Calculated properties

GaAlAsSb (P3m1) / r2SCAN / wavenumber of the lowest-lying optical phonon at the Brillouin zone centre (negative if imaginary) 53.33 cm-1
YBiV2O8 (I-4) / PBEsol / density ρ 6.028 g/cm³ / mean distance to the closest neighbouring atom 1.836 Å / cell length a 5.061 Å / lattice parameter c 11.35 Å / Bi-site bond length averaged over the 8 nearest neighbours 2.427 Å
Sn2CO (R-3m) / LDA / cell volume per atom 14.2 Å^3/atom
WP (I41md), +3% uniaxial strain along [100], other dimensions held / SevenNet-0 (machine-learned potential) / strain energy 9.965 meV atom⁻¹ / uniaxial stress (tension positive) 6.805 GPa
rutile TiO2 (P42/mnm) / PET-MAD-S 1.6 (machine-learned potential) / cell volume per atom 10.4 Å^3/atom; vs experiment: volume = 10.41 Å³/atom (diffraction)
NbMoN2 (P-3m1), -4.5% uniaxial deformation along [0001], cell otherwise fixed / r2SCAN / N(E) within ~0.2 eV of E_F 0.367 states/eV per atom / ⟨v_F⟩ 6.300 10⁵ m/s / uniaxial stress (tension positive) -40.59 GPa
Ga3SbAs2 (P3m1) / PBE / cell volume per atom 26.0 Å^3/atom
Hf3ZrS6Se2 (Pm), +4.5% biaxial strain in the (001) plane / r2SCAN+rVV10 / conduction-band effective mass 0.66 m₀
ZnSiN2 (P3m1), (0001) biaxial strain, ε = +0.75% / PET-OMat-S (machine-learned potential) / cell volume per atom 10.9 Å^3/atom
PbB2GeO6 (R-3), (0001) biaxial strain, ε = -1.5% / PBEsol / cell volume per atom 10.9 Å^3/atom
HfMoN2 (P-3m1) / PBEsol / E_f -1.07 eV/atom
HfZrTi2S8 (P422) / HSE06 / theoretical direct gap E_g,dir 1.002 eV